Calculations on InSbTe2 [P4/mmm, #123] with hybrid DFT (HSE06) yield a volume of 30.4 Å³ per atom.
With DFT (LDA), we obtain for Cs2Rb2Mg4Sb3As [I4mm] (on the lattice of Cs2K2Mg4Sb3As) a hole mass (harmonic mean over directions) of 0.486 m_e.
Calculations on Nb2CrAg [P4/mmm] with vdW-DF3-opt2 yield a density of states within about 0.2 eV of the Fermi level of 1.050 states/eV per atom and a mean Fermi velocity of 2.555 10⁵ m/s.
Calculations on LiGaSnSe4 [I-4, #82] with DFT (PBEsol) yield a mean electron mass of 0.18 electron masses.
With HLE16, we obtain for Cu2ZnSiS2Se2 [Fmm2, #42] a mean electron mass of 0.27 electron masses.
Calculations on Pd7PbP2 [I4/mmm, #139] (-2.4% biaxial strain in the (001) plane) with DFT (r2SCAN) yield a strain normal to the (001) plane of 2.828 %.
Calculations on Y8Pd [P-62m, #189] (-2.4% biaxial strain in the (0001) plane) with MEAM (force field) yield a volume of 30.0 Å³ per atom.
Calculations on SiH4 [I-43m, #217] (-2.4% biaxial strain in the (111) plane) with rVV10 (remark: doubtful: two programs disagree under rVV10) yield a volume of 12.2 Å³ per atom.
With LDA (VWN), we obtain for inverse Heusler Ti2FeGa [F-43m, #216] (+2.4% uniaxial strain along [111], other dimensions held) a theoretical band gap of 0.00 eV.
With DFT (r2SCAN), we obtain for T-YNbO4 (at 3 GPa) a lattice constant a of 5.170 Å, a lattice constant c of 10.88 Å, a density of 5.617 g/cm³, a mean distance to the nearest neighbour of 1.947 Å, a shortest distance from O to its first shell of neighbours of 1.872 Å and a longest distance from O to its first shell of neighbours of 1.872 Å. In experiments on YNbO4 (fergusonite, tetragonal, I41/a) at ambient pressure, the density is 5.7 g/cm³ (natural mineral). In experiments on YNbO4 (scheelite, I41/a) at ambient pressure, a = 5.16, c = 10.91 Å.
Calculations on C16H4F6P2O2 [P-1] with DFT (PBEsol) (remark: doubtful) yield a hole mass (harmonic mean over directions) of 2.487 m_e.
Calculations on CaBi2Ta2O9 [I4/mmm, #139] with DFT (r2SCAN) yield a volume of 13.3 Å³ per atom. In experiments on CaBi2Ta2O9 (Cmc21), the volume is 13.21 Å³/atom (diffraction).